Simulation summary

Y2AuSi2, (100) film, about 10 Å thick (on the ordered crystal's own axes), with La for the outermost Y by DFT (LDA) → work function 2.8 eV
Ir4Ni (space group I4/m), (100) surface, 6.0 Å film by PBEsol+DMFT → max. long-lived d moment (PM state) 0.139 Bohr magnetons, largest unscreened (instantaneous) d-shell local moment 1.066 Bohr magnetons, m*/m_band 1.108
monoclinic SrAuO2 (strontium gold oxide) (space group #12) by hybrid DFT (HSE06) → lattice parameter a 7.072 Å, unit-cell edge length b 9.863 Å, lattice parameter c 3.635 Å
tetragonal Ca2BiO4 (calcium bismuth oxide) (space group #141), antimony-for-bismuth substitution (SbBi), 1 in 4 by hybrid DFT (HSE06) → near-Fermi-level density of states (DOS, window half-width ≈ 0.4 eV) 0.188 states/eV per atom
hexagonal Sr3NBi (space group #194), phosphorus-for-nitrogen substitution (PN), 1 in 6 by GW (G0W0@HSE06) → computed maximum bandgap in the neighbourhood of the Fermi energy 0.377 eV, computed ε(lowest unoccupied) − ε(highest occupied) 0.377 eV; vs experimental value: undoped Sr3NBi (Pm-3m): band gap = 0.89 eV (powder, diffuse reflectance)
monoclinic Hg2Cd2SeTe2S (space group #8) by DFT (r2SCAN) → E_form -0.4 eV per atom
tetragonal Sr3CaZr4O12 (strontium calcium zirconium oxide) (space group #111) by DFT (r2SCAN) (remark: doubtful) → hole conductivity effective mass (directional harmonic mean) 2.885 m_0
In3GaPAs3 (space group Cm), (010) surface, 8.4 Å film by hybrid DFT (HSE06) → ionization potential 5.4 eV